Computed values

Boltzmann equation in the hybrid HSE06 run on niobium pentoxide (Nb2O5) in C2 (remark: relaxed again into space group C2/m, with a volume 57% larger than its try's) finished: share of the lattice thermal conductivity that is tunnelling between modes at 300 K by the Boltzmann equation in HSE06 = 15.74 %, ratio of the best direction's lattice thermal conductivity to the worst's at 300 K by the Boltzmann equation in HSE06 = 2.35, lattice thermal conductivity in HSE06 at 300 K in the worst direction = 1.80 W/(m K), mean width of the phonons, as a share of their frequency, at 300 K by the Boltzmann equation in HSE06 = 7.07 %, mean lattice thermal conductivity at 300 K by the Boltzmann equation in HSE06 = 3.41 W/(m K) [lab value: Nb2O5 (amorphous): thermal conductivity = 1.1 W/(m K) (film, 298 K, after heating to 500 C, picosecond thermoreflectance)]
Boltzmann equation in the hybrid HSE06 run on magnesium tantalate (MgTa2O6) in P42/mnm finished: share of the lattice thermal conductivity that is tunnelling between modes at 300 K by the Boltzmann equation in HSE06 = 8.35 %, ratio of the best direction's lattice thermal conductivity to the worst's at 300 K by the Boltzmann equation in HSE06 = 1.11, lattice thermal conductivity in HSE06 at 300 K in the worst direction = 6.19 W/(m K), mean width of the phonons, as a share of their frequency, at 300 K by the Boltzmann equation in HSE06 = 3.05 %, mean lattice thermal conductivity at 300 K by the Boltzmann equation in HSE06 = 6.64 W/(m K)
Boltzmann equation in the hybrid HSE06 run on Ag2CdZn3In2S8 in P1 finished: share of the lattice thermal conductivity that is tunnelling between modes at 300 K by the Boltzmann equation in HSE06 = 2.96 %, ratio of the lattice thermal conductivity in HSE06 at 300 K in the best direction to that in the worst = 1.17, lattice thermal conductivity in HSE06 at 300 K in the worst direction = 3.65 W/(m K), mean width of the phonons, as a share of their frequency, in HSE06 at 300 K = 1.7 %, mean lattice thermal conductivity at 300 K by the Boltzmann equation in HSE06 = 3.89 W/(m K)
Boltzmann equation in the hybrid HSE06 run on indium aluminum phosphide (In2AlP3) in I-4m2 finished: share of the lattice thermal conductivity that is tunnelling between modes at 300 K by the Boltzmann equation in HSE06 = 0.26 %, ratio of the best direction's lattice thermal conductivity to the worst's at 300 K by the Boltzmann equation in HSE06 = 1.42, lattice thermal conductivity in its worst direction at 300 K by the Boltzmann equation in HSE06 = 28.46 W/(m K), mean width of the phonons, as a share of their frequency, at 300 K by the Boltzmann equation in HSE06 = 0.46 %, mean lattice thermal conductivity at 300 K by the Boltzmann equation in HSE06 = 36.38 W/(m K), mean lattice thermal conductivity in HSE06 at 300 K in grains of 20 nm = 4.4 W/(m K)
Boltzmann equation in the hybrid HSE06 run on Zn2TaN3 in Cmc21 finished: share of the lattice thermal conductivity that is tunnelling between modes at 300 K by the Boltzmann equation in HSE06 = 0.87 %, ratio of the best direction's lattice thermal conductivity to the worst's at 300 K by the Boltzmann equation in HSE06 = 1.17, lattice thermal conductivity in HSE06 at 300 K in the worst direction = 20.5 W/(m K), mean width of the phonons, as a share of their frequency, at 300 K by the Boltzmann equation in HSE06 = 0.98 %, mean lattice thermal conductivity at 300 K by the Boltzmann equation in HSE06 = 21.86 W/(m K)
Boltzmann equation in the hybrid HSE06 run on baddeleyite-type scandium oxyfluoride finished: share of the lattice thermal conductivity that is tunnelling between modes at 300 K by the Boltzmann equation in HSE06 = 8.06 %, ratio of the best direction's lattice thermal conductivity to the worst's at 300 K by the Boltzmann equation in HSE06 = 1.51, lattice thermal conductivity in its worst direction at 300 K by the Boltzmann equation in HSE06 = 5.81 W/(m K), mean width of the phonons, as a share of their frequency, at 300 K by the Boltzmann equation in HSE06 = 2.10 %, mean lattice thermal conductivity at 300 K by the Boltzmann equation in HSE06 = 7.30 W/(m K), mean lattice thermal conductivity in HSE06 at 300 K in grains of 20 nm = 4.66 W/(m K)
Boltzmann equation in the hybrid HSE06 run on nickel gallate (NiGa2O4) in Imma finished: share of the lattice thermal conductivity that is tunnelling between modes at 300 K by the Boltzmann equation in HSE06 = 1.26 %, mean width of the phonons, as a share of their frequency, at 300 K by the Boltzmann equation in HSE06 = 1.11 %
Boltzmann equation in the hybrid HSE06 run on LaWBO6 in P21 finished: share of the lattice thermal conductivity that is tunnelling between modes at 300 K by the Boltzmann equation in HSE06 = 14.44 %, ratio of the best direction's lattice thermal conductivity to the worst's at 300 K by the Boltzmann equation in HSE06 = 2.89, lattice thermal conductivity in HSE06 at 300 K in the worst direction = 1.44 W/(m K), mean width of the phonons, as a share of their frequency, at 300 K by the Boltzmann equation in HSE06 = 2.97 %, mean lattice thermal conductivity at 300 K by the Boltzmann equation in HSE06 = 2.45 W/(m K)
Boltzmann equation in the hybrid HSE06 run on rubidium silver hafnium telluride (RbAgHfTe3) in P21/m finished: share of the lattice thermal conductivity that is tunnelling between modes at 300 K by the Boltzmann equation in HSE06 = 11.71 %, ratio of the best direction's lattice thermal conductivity to the worst's at 300 K by the Boltzmann equation in HSE06 = 4.09, lattice thermal conductivity in its worst direction at 300 K by the Boltzmann equation in HSE06 = 0.32 W/(m K), mean width of the phonons, as a share of their frequency, in HSE06 at 300 K = 4.2 %, mean lattice thermal conductivity in HSE06 at 300 K = 0.875 W/(m K)
Boltzmann equation in the hybrid HSE06 run on yttrium beryllium oxide (Y2BeO4) in Pnma finished: share of the lattice thermal conductivity that is tunnelling between modes at 300 K by the Boltzmann equation in HSE06 = 12.74 %, ratio of the lattice thermal conductivity in HSE06 at 300 K in the best direction to that in the worst = 1.46, lattice thermal conductivity in HSE06 at 300 K in the worst direction = 3.58 W/(m K), mean width of the phonons, as a share of their frequency, in HSE06 at 300 K = 4.2 %, mean lattice thermal conductivity at 300 K by the Boltzmann equation in HSE06 = 4.15 W/(m K)
Boltzmann equation in the hybrid HSE06 run on double perovskite Ba2NiMoO6 in Fm-3m finished: share of the lattice thermal conductivity that is tunnelling between modes at 300 K by the Boltzmann equation in HSE06 = 5.05 %, mean width of the phonons, as a share of their frequency, at 300 K by the Boltzmann equation in HSE06 = 1.64 %
Boltzmann equation in the hybrid HSE06 run on CaZr(AsO4)2 in I-4m2 finished: share of the lattice thermal conductivity that is tunnelling between modes at 300 K by the Boltzmann equation in HSE06 = 4.38 %, ratio of the best direction's lattice thermal conductivity to the worst's at 300 K by the Boltzmann equation in HSE06 = 1.49, lattice thermal conductivity in its worst direction at 300 K by the Boltzmann equation in HSE06 = 7.24 W/(m K), mean width of the phonons, as a share of their frequency, at 300 K by the Boltzmann equation in HSE06 = 1.57 %, mean lattice thermal conductivity in HSE06 at 300 K = 8.4 W/(m K)
Boltzmann equation in the hybrid HSE06 run on MnSb2O4 in P42/mbc finished: share of the lattice thermal conductivity that is tunnelling between modes at 300 K by the Boltzmann equation in HSE06 = 15.28 %, mean width of the phonons, as a share of their frequency, at 300 K by the Boltzmann equation in HSE06 = 2.73 %
Boltzmann equation in the hybrid HSE06 run on calcium gallium nitride (Ca3Ga2N4) in C2/c finished: share of the lattice thermal conductivity that is tunnelling between modes at 300 K by the Boltzmann equation in HSE06 = 11.98 %, ratio of the best direction's lattice thermal conductivity to the worst's at 300 K by the Boltzmann equation in HSE06 = 1.47, lattice thermal conductivity in HSE06 at 300 K in the worst direction = 3.93 W/(m K), mean width of the phonons, as a share of their frequency, at 300 K by the Boltzmann equation in HSE06 = 2.32 %, mean lattice thermal conductivity at 300 K by the Boltzmann equation in HSE06 = 4.63 W/(m K)
Boltzmann equation in the hybrid HSE06 run on zinc germanate (Zn2GeO4) in Pnma finished: share of the lattice thermal conductivity that is tunnelling between modes at 300 K by the Boltzmann equation in HSE06 = 1.78 %, ratio of the best direction's lattice thermal conductivity to the worst's at 300 K by the Boltzmann equation in HSE06 = 1.43, lattice thermal conductivity in its worst direction at 300 K by the Boltzmann equation in HSE06 = 10.19 W/(m K), mean width of the phonons, as a share of their frequency, at 300 K by the Boltzmann equation in HSE06 = 1.27 %, mean lattice thermal conductivity in HSE06 at 300 K = 12.7 W/(m K)
Boltzmann equation in the hybrid HSE06 run on MgCdSi2As4 in I-4 finished: share of the lattice thermal conductivity that is tunnelling between modes at 300 K by the Boltzmann equation in HSE06 = 0.68 %, ratio of the best direction's lattice thermal conductivity to the worst's at 300 K by the Boltzmann equation in HSE06 = 1.13, lattice thermal conductivity in its worst direction at 300 K by the Boltzmann equation in HSE06 = 9.70 W/(m K), mean width of the phonons, as a share of their frequency, at 300 K by the Boltzmann equation in HSE06 = 0.72 %, mean lattice thermal conductivity in HSE06 at 300 K = 10.5 W/(m K)
Boltzmann equation in the hybrid HSE06 run on tetragonal germanium dioxide finished: share of the lattice thermal conductivity that is tunnelling between modes at 300 K by the Boltzmann equation in HSE06 = 0.55 %, ratio of the best direction's lattice thermal conductivity to the worst's at 300 K by the Boltzmann equation in HSE06 = 1.64, lattice thermal conductivity in HSE06 at 300 K in the worst direction = 38.25 W/(m K), mean width of the phonons, as a share of their frequency, at 300 K by the Boltzmann equation in HSE06 = 0.89 %, mean lattice thermal conductivity at 300 K by the Boltzmann equation in HSE06 = 46.40 W/(m K) [lab value: GeO2 (P42/mnm): thermal conductivity = 52.9 W/(m K) (film, 1100 nm, along c, 300 K, time-domain thermoreflectance)]
Boltzmann equation in the hybrid HSE06+D3 run on calcium bismuth telluride (Ca3Bi2Te6) in R-3m (remark: relaxed again to a volume 8% smaller than its try's) finished: share of the lattice thermal conductivity that is tunnelling between modes at 300 K by the Boltzmann equation in HSE06 = 6.83 %, mean width of the phonons, as a share of their frequency, in HSE06 at 300 K = 1.1 %, mean lattice thermal conductivity at 300 K by the Boltzmann equation in HSE06 = 2.54 W/(m K)
Boltzmann equation in the hybrid HSE06 run on CuIn2AsTe2 in I-4m2 finished: share of the lattice thermal conductivity that is tunnelling between modes at 300 K by the Boltzmann equation in HSE06 = 0.83 %, ratio of the best direction's lattice thermal conductivity to the worst's at 300 K by the Boltzmann equation in HSE06 = 1.53, lattice thermal conductivity in its worst direction at 300 K by the Boltzmann equation in HSE06 = 5.93 W/(m K), mean width of the phonons, as a share of their frequency, at 300 K by the Boltzmann equation in HSE06 = 1.36 %, mean lattice thermal conductivity in HSE06 at 300 K = 8.04 W/(m K)
Boltzmann equation in the hybrid HSE06 run on CuGa3As2Te2 in P-4m2 finished: share of the lattice thermal conductivity that is tunnelling between modes at 300 K by the Boltzmann equation in HSE06 = 0.53 %, ratio of the best direction's lattice thermal conductivity to the worst's at 300 K by the Boltzmann equation in HSE06 = 1.86, lattice thermal conductivity in HSE06 at 300 K in the worst direction = 7.40 W/(m K), mean width of the phonons, as a share of their frequency, at 300 K by the Boltzmann equation in HSE06 = 0.71 %, mean lattice thermal conductivity at 300 K by the Boltzmann equation in HSE06 = 11.68 W/(m K)
Boltzmann equation in the hybrid HSE06 run on calcite-type scandium borate finished: share of the lattice thermal conductivity that is tunnelling between modes at 300 K by the Boltzmann equation in HSE06 = 2.00 %, ratio of the best direction's lattice thermal conductivity to the worst's at 300 K by the Boltzmann equation in HSE06 = 1.06, lattice thermal conductivity in its worst direction at 300 K by the Boltzmann equation in HSE06 = 17.70 W/(m K), mean width of the phonons, as a share of their frequency, at 300 K by the Boltzmann equation in HSE06 = 1.10 %, mean lattice thermal conductivity in HSE06 at 300 K = 18.42 W/(m K) [lab value: thermal conductivity = 23 W/(m K) (along c, 300 K, absolute steady-state longitudinal heat flow)]
Boltzmann equation in the hybrid HSE06 run on dolomite-type MgSn(BO3)2 finished: share of the lattice thermal conductivity that is tunnelling between modes at 300 K by the Boltzmann equation in HSE06 = 1.80 %, ratio of the best direction's lattice thermal conductivity to the worst's at 300 K by the Boltzmann equation in HSE06 = 1.49, lattice thermal conductivity in its worst direction at 300 K by the Boltzmann equation in HSE06 = 10.73 W/(m K), mean width of the phonons, as a share of their frequency, at 300 K by the Boltzmann equation in HSE06 = 0.86 %, mean lattice thermal conductivity at 300 K by the Boltzmann equation in HSE06 = 14.21 W/(m K), mean lattice thermal conductivity in HSE06 at 300 K in grains of 20 nm = 5.01 W/(m K)
Boltzmann equation in the hybrid HSE06 run on SiPN3 in P21 finished: share of the lattice thermal conductivity that is tunnelling between modes at 300 K by the Boltzmann equation in HSE06 = 0.11 %, ratio of the lattice thermal conductivity in HSE06 at 300 K in the best direction to that in the worst = 1.14, lattice thermal conductivity in HSE06 at 300 K in the worst direction = 104.69 W/(m K), mean width of the phonons, as a share of their frequency, in HSE06 at 300 K = 0.3 %, mean lattice thermal conductivity at 300 K by the Boltzmann equation in HSE06 = 112.07 W/(m K)
Boltzmann equation in the hybrid HSE06 run on zinc indium tin oxide (ZnIn2SnO6) in R3 finished: share of the lattice thermal conductivity that is tunnelling between modes at 300 K by the Boltzmann equation in HSE06 = 5.16 %, ratio of the best direction's lattice thermal conductivity to the worst's at 300 K by the Boltzmann equation in HSE06 = 1.09, lattice thermal conductivity in HSE06 at 300 K in the worst direction = 5.94 W/(m K), mean width of the phonons, as a share of their frequency, at 300 K by the Boltzmann equation in HSE06 = 2.22 %, mean lattice thermal conductivity at 300 K by the Boltzmann equation in HSE06 = 6.31 W/(m K)
Boltzmann equation in the hybrid HSE06 run on beta-gallium oxide in C2/m finished: share of the lattice thermal conductivity that is tunnelling between modes at 300 K by the Boltzmann equation in HSE06 = 2.02 %, ratio of the best direction's lattice thermal conductivity to the worst's at 300 K by the Boltzmann equation in HSE06 = 1.65, lattice thermal conductivity in its worst direction at 300 K by the Boltzmann equation in HSE06 = 12.56 W/(m K), mean width of the phonons, as a share of their frequency, at 300 K by the Boltzmann equation in HSE06 = 1.42 %, mean lattice thermal conductivity in HSE06 at 300 K = 16.35 W/(m K) [lab value: thermal conductivity = 21 W/(m K) (β)]
Boltzmann equation in the hybrid HSE06 run on ordered Mg0.8Hg0.2S in R3m finished: share of the lattice thermal conductivity that is tunnelling between modes at 300 K by the Boltzmann equation in HSE06 = 2.16 %, ratio of the best direction's lattice thermal conductivity to the worst's at 300 K by the Boltzmann equation in HSE06 = 6.88, lattice thermal conductivity in its worst direction at 300 K by the Boltzmann equation in HSE06 = 1.58 W/(m K), mean width of the phonons, as a share of their frequency, in HSE06 at 300 K = 1.7 %, mean lattice thermal conductivity at 300 K by the Boltzmann equation in HSE06 = 7.77 W/(m K)
Boltzmann equation in the hybrid HSE06 run on strontium magnesium chromium fluoride (SrMgCrF7) in P21/c finished: share of the lattice thermal conductivity that is tunnelling between modes at 300 K by the Boltzmann equation in HSE06 = 49.00 %, mean width of the phonons, as a share of their frequency, at 300 K by the Boltzmann equation in HSE06 = 4.70 %
Boltzmann equation in the hybrid HSE06 run on strontium lead oxide (Sr2Pb3O8) in P63mc finished: share of the lattice thermal conductivity that is tunnelling between modes at 300 K by the Boltzmann equation in HSE06 = 13.04 %, ratio of the lattice thermal conductivity in HSE06 at 300 K in the best direction to that in the worst = 1.37, lattice thermal conductivity in HSE06 at 300 K in the worst direction = 2.33 W/(m K), mean width of the phonons, as a share of their frequency, in HSE06 at 300 K = 3.0 %, mean lattice thermal conductivity at 300 K by the Boltzmann equation in HSE06 = 2.91 W/(m K)
Boltzmann equation in the hybrid HSE06 run on V2P3O10 in P21/m finished: share of the lattice thermal conductivity that is tunnelling between modes at 300 K by the Boltzmann equation in HSE06 = 5.33 %, mean width of the phonons, as a share of their frequency, in HSE06 at 300 K = 1.4 %
Boltzmann equation in the hybrid HSE06 run on chalcopyrite lithium aluminum telluride finished: share of the lattice thermal conductivity that is tunnelling between modes at 300 K by the Boltzmann equation in HSE06 = 1.27 %, ratio of the best direction's lattice thermal conductivity to the worst's at 300 K by the Boltzmann equation in HSE06 = 1.32, lattice thermal conductivity in its worst direction at 300 K by the Boltzmann equation in HSE06 = 6.61 W/(m K), mean width of the phonons, as a share of their frequency, at 300 K by the Boltzmann equation in HSE06 = 1.22 %, mean lattice thermal conductivity at 300 K by the Boltzmann equation in HSE06 = 7.32 W/(m K), mean lattice thermal conductivity in HSE06 at 300 K in grains of 20 nm = 1.69 W/(m K)
Boltzmann equation in the hybrid HSE06 run on LaBO3 in Pnma finished: share of the lattice thermal conductivity that is tunnelling between modes at 300 K by the Boltzmann equation in HSE06 = 10.71 %, ratio of the best direction's lattice thermal conductivity to the worst's at 300 K by the Boltzmann equation in HSE06 = 1.02, lattice thermal conductivity in its worst direction at 300 K by the Boltzmann equation in HSE06 = 3.13 W/(m K), mean width of the phonons, as a share of their frequency, at 300 K by the Boltzmann equation in HSE06 = 3.07 %, mean lattice thermal conductivity in HSE06 at 300 K = 3.16 W/(m K)
Boltzmann equation in the hybrid HSE06 run on ordered MgSe0.2S0.8 in I4/mmm finished: share of the lattice thermal conductivity that is tunnelling between modes at 300 K by the Boltzmann equation in HSE06 = 6.69 %, ratio of the best direction's lattice thermal conductivity to the worst's at 300 K by the Boltzmann equation in HSE06 = 1.48, lattice thermal conductivity in its worst direction at 300 K by the Boltzmann equation in HSE06 = 5.34 W/(m K), mean width of the phonons, as a share of their frequency, at 300 K by the Boltzmann equation in HSE06 = 2.37 %, mean lattice thermal conductivity in HSE06 at 300 K = 7 W/(m K)